With HSE06, we obtain for PuB12 (Fm-3m, No. 225) a N(E) within ~0.4 eV of E_F of 0.102 states/eV per atom, a spin polarisation in the vicinity of the Fermi level of 13.94 % and a maximum atom-resolved spin moment of 4.299 μB.
With LDA, we obtain for a Se_{As} center (site 2 of 2) in Ga7P3As4 (R3, No. 146) (1/8 substitution) (remark: doubtful: it includes the strain energy of another functional's geometry) a substitutional energy of 0.47 eV.
Calculations on the (11-20) facet of Ti4GaAlN2 (P-6m2, No. 187) (t_film = 4.5 Å) with r²SCAN yield a workfunction of 3.64 eV.
With r2SCAN+rVV10, we obtain for a nanosheet of Sn4GeS5Se5 (Cm, No. 8) (layer number N = 1) (remark: doubtful) an ionization energy of 6.58 eV.
With rev-vdW-DF2, we obtain for In2Ga2TeSe2S (Pm, No. 6) a K_0 of 25 GPa.
With optB88-vdW, we obtain for a nanosheet of ScHf3Te8 (C2/m, No. 12) (2-layer slab) a calculated bandgap of 0.00 eV.
With GGA-PBEsol, we obtain for a neutral V_{F} center in Rb2OsF2Cl4 (C2/m, No. 12) (36 atoms per supercell, pure elements as reference) an E_form of 4.55 eV.
In the lab, undoped Li2O (Fm-3m) shows a band gap of 8.0 eV. With r²SCAN, we obtain for a Pd_{Li} center (3-fold site) in anticotunnite Li2O (12.5% Pd substitution) a calculated largest eigenvalue gap in the neighborhood of the Fermi level of 1.041 eV and a calculated E_LUMO − E_HOMO of 1.041 eV.